{"compound": "ReCo2Si", "space_group": "Fm-3m", "method": "HSE", "remark": "doubtful: it includes the strain energy of another functional's geometry", "energy of formation [eV per atom]": -0.1}
{"compound": "Ag3Te6BrCl2", "space_group": "P1", "method": "HSE", "density of states within about 0.4 eV of the Fermi level [states/eV per atom]": 0.199}
{"compound": "Sb2O3 (antimony trioxide)", "space_group": "R-3c, rhombohedral", "method": "GGA-PBEsol", "volume [Å³ per atom]": 15, "experiment": "Sb2O3 (Fd-3m): volume 17.10 Å³/atom (diffraction)"}
{"compound": "cubic perovskite barium zirconate", "system": "(110) plane strained biaxially by -1%", "method": "SevenNet-l3i5+D3(BJ) (machine-learned potential)", "volume [Å³ per atom]": 15, "experiment": "unstrained BaZrO3 (Pm-3m): volume 14.73 Å³/atom (diffraction)"}
{"compound": "β-silver gallium oxide", "system": "+1% (100) biaxial strain, out-of-plane dimension fixed", "method": "r²SCAN", "remark": "doubtful", "hole mass (harmonic mean over directions) [m_e]": 4.883}
{"compound": "Fe2ZnAl", "space_group": "I4/mmm", "system": "spins alternating (110) planes", "method": "DFT-LDA", "calculated band gap [eV]": 0.0}
{"compound": "PbFe3", "space_group": "P63/mmc, hexagonal", "method": "SevenNet-0 (machine-learned potential)", "bulk modulus [GPa]": 59}
{"compound": "scheelite-type yttrium orthovanadate", "system": "-4.5% uniaxial deformation along [001]", "method": "rSCAN", "energy relative to the unstrained cell [meV/atom]": 14.35, "uniaxial stress, positive in tension [GPa]": -8.609}